First-principles data

At the HSE06 hybrid DFT level, CaAuP (space group I-4m2) shows a V/N of 21.4 Å3/atom. In the lab, CaAuP (P63/mmc) shows a volume of 20.47 Å³/atom (diffraction).

According to r2SCAN meta-GGA, Ga<sub>2</sub>Al<sub>3</sub>NP<sub>4</sub> (space group R3m) has a V/N of 18.2 Å3/atom.